Simulation summary

Ag2HgSnSe4 (I-4) by r²SCAN+rVV10 → volume 27.7 Å^3/atom [expt.: Ag2HgSnSe4 (Pmn21): volume = 27.13 Å³/atom (diffraction)]
titanium silicon carbide MAX phase, double counting: fixed, kelvin: 600, wavelength: 633 by r²SCAN+DMFT at 600 K with a fixed double counting, paramagnetic, from the conductivity under 0.5 eV → plasma energy from the DMFT conductivity integrated up to 0.5 eV 4.33 eV
Hf2Zr2O (P4/mmm) by r²SCAN → enthalpy of formation -1.17 eV/atom
Zr2Cl (P-3m1) by r²SCAN → volume 20.9 Å^3/atom
La5Sb4Te (Immm) by r²SCAN+rVV10 → bulk elastic modulus 58 GPa
LaAuS2 (Pbcm), (100) surface by r²SCAN → surface energy 0.48 J m⁻²
TiVO3(10-14) surface (R-3) by r²SCAN → surface energy 1.45 J m⁻²
YFe4Si2(121) surface (Pnnm) by r²SCAN → surface energy 1.97 J m⁻²
Tl24SrHg7Br40 (I-4m2) by HSEsol → calculated bandgap 2.60 eV
MnMo2Se4 (C2/m) by r²SCAN+rVV10 → maximum local magnetic moment 4.22 Bohr magnetons, saturation magnetization 0.00 T, energy change from FM to the most stable non-FM ordering -46 meV per magnetic atom
Ti4MnRu3 (P4/mmm), (118) surface by r²SCAN → WF 3.72 eV
Ta4Nb5 (I4/mmm) by r²SCAN → D_calc 12.17 g/cm³, decomposition energy (negative if stable) 3 meV atom⁻¹, cohesion energy 7.11 eV/atom, density of states at the Fermi energy 1.28 per eV per atom